Within PBE, BiMgSbY [P4/nmm, #129] is found to have a lattice parameter a of 4.479 Å and a c-axis lattice parameter of 10.83 Å.
Within PW91, NbRu₉Ta₂ [Cmmm, #65] is found to have a mean density of states in a window of roughly ±0.4 eV centred on E_F of 1.114 states/eV per atom.
a (112̄0)-oriented ordered Cd₀.₅Zn₀.₅Te surface [P3m1, #156] (4.5 Å thin film) was studied in PBE, where its mean nearest-neighbor separation equals 2.666 Å, its extent of the slab's atomic coordinates along the surface normal equals 2.960 Å and its closest atom–atom distance equals 2.594 Å.
Within PBEsol, the Ge_Si⁰ defect (site 5 of 5) in CGe₆Si₅ [P3m1, #156] (calculated in a cell of 36 atoms) is found to have a mean density of states in a window of roughly ±0.4 eV centred on E_F of 0.095 states/eV per atom.
Within r²SCAN+D3(BJ), ordered GaTe₀.₇₅Se₀.₂₅ [P3m1, #156] is found to have a mean atomic volume of 29.0 Å³ per atom.
a (100)-oriented Cu₃Si surface [I4/mmm, #139] (5.4 Å thin film) was studied in PBEsol, where its specific surface energy equals 1.70 J/m².
Within PBEsol, the V_Na⁰ defect in alpha-CoNaO₂ (28-atom supercell, referenced to the pure elements) is found to have an energy of formation of 1.54 eV.
Within rev-vdW-DF2, a two-dimensional structure of Bi₂MnTe₄ [R3̄m, #166] (number of layers: 1) is found to have a magnetic moment per atom of 0.71 μB/atom.
The Ti_Al⁰ defect (13-fold site) in Al₁₆Ir₇Ti₆ [Fm3̄m, #225] (29-atom supercell, referenced to the pure elements) was studied in PET-OMat-S (machine-learned potential), where its energy of formation equals -0.13 eV.
Hf₂NbO₁₂Sr₄Zr [I4/mmm, #139] was studied in revPBE (remark: doubtful: it includes the strain energy of another functional's geometry), where its formation energy per atom equals -3.20 eV per atom.
In the lab, O2Si (quartz, P3121) shows a mean surface energy of 0.78 J/m² (powder). Within r²SCAN+D4, a (0001)-oriented α-quartz O₂Si surface (5.5 Å thin film) (remark: doubtful: it includes the strain energy of another functional's geometry) is found to have a specific surface energy of 2.65 J/m².
Within PBE, the Pt_Te⁰ defect (site 2 of 3) in Pt₂SnTe₆ [P3̄m1, #164] (36-atom supercell, referenced to the pure elements) is found to have an energy of formation of 0.47 eV.
layered LiRhO2 [R-3m] was studied in PBE, where its mean high-frequency relative permittivity equals 7.398 and its polarization-averaged long-wavelength refractive index equals 2.720.
A sheet of AgBiPCl (under +1% of biaxial strain in its plane) was studied in LAK (remark: doubtful), where its electron affinity equals 3.53 eV.
ordered GaAs₀.₇₅P₀.₂₅ [P4̄3m, #215] was studied in GFN1-xTB (tight binding), where its bulk modulus B equals 61 GPa.
The V_Nb⁰ defect in CNNbTi [R3m, #160] (calculated in a cell of 28 atoms) was studied in r2SCAN, where its mean density of states in a window of roughly ±0.4 eV centred on E_F equals 0.274 states/eV per atom.
The (100) surface of orthorhombic TiNiSi [Pnma] (9.2 Å film) was studied in LDA, where its E_vac − E_F equals 4.80 eV.
Within PBE+D3(BJ), Ag₄LiZn₃ [Im3̄m, #229] is found to have a mean density of states in a window of roughly ±0.4 eV centred on E_F of 0.290 states/eV per atom.
AlAsInP [Pmm2, #25] (-1.5% biaxial strain in the (001) plane, {001} in the parent tetragonal cell) was studied in r2SCAN, where its calculated maximum gap around the Fermi energy equals 1.382 eV and its calculated gap between the highest occupied and lowest unoccupied levels equals 1.382 eV.
Within WC, the (110) facet of tetrataenite (FeNi) (7.0 Å thin film) is found to have a magnetic moment per atom of 1.66 μB/atom.
When ZrN (Fm-3m) is measured, the bulk modulus is 248 GPa. Within r2SCAN, rock-salt ZrN [Fm-3m] is found to have a bulk modulus B of 265 GPa.
SSb₂SeTe [Pm, #6] was studied in PBE+D3(BJ), where its lowest optical phonon frequency at Γ (imaginary shown as negative) equals 40.29 1/cm.
FeMnNi₂ [P4/mmm, #123] was studied in SevenNet-0 (machine-learned potential) (remark: without LO-TO splitting), where its highest phonon wavenumber at q = 0 (without LO–TO splitting) equals 239 1/cm.
Mo2S2SeTe [P3m1] was studied in rev-vdW-DF2, where its lattice parameter a equals 3.291 Å and its c-axis lattice parameter equals 12.95 Å.
The (11-20) surface of Nb3VC2 [P3m1] (6.2 Å film) was studied in HSE06 (remark: doubtful: the step to a band edge, which was taken from another method's bands, may not hold here), where its electron affinity equals 3.18 eV.
The Pt_Ni⁰ defect in CuAu-type NiPt (32-atom cell, Pt-rich growth conditions) was studied in PBEsol, where its energy of formation equals 0.13 eV.
Within MACE-MPA-0 (machine-learned potential), CdMg₅S₂Se₄ [Cm, #8] is found to have a mean atomic volume of 26.3 Å³ per atom.
Within HSE06@PBE, the (100) surface of Bi2O2S [I4/mmm] (7.6 Å film) is found to have an ionization potential (IP) of 5.49 eV.
The V_S⁰ defect in shandite-type Ni₃S₂Sn₂ [R3̄m, #166] (28-atom supercell, referenced to the pure elements) was studied in optB88-vdW (remark: doubtful: it includes the strain energy of another functional's geometry), where its energy of formation equals 2.54 eV.
Hg₃Se₂Te₂Zn [Cm, #8] was studied in r2SCAN, where its calculated band gap E_g equals 0.00 eV.
Within r²SCAN+rVV10, the O_Cl defect in Cl₂Mn [C2/m, #12] (sublattice concentration 1/24) (remark: doubtful: it includes the strain energy of another functional's geometry) is found to have an energy of substitution of 0.53 eV.
Cd₂Hg₃Mg₅S₈SeTe [Pm, #6] was studied in MACE-MPA-0 (machine-learned potential), where its formation energy per atom equals -0.81 eV per atom.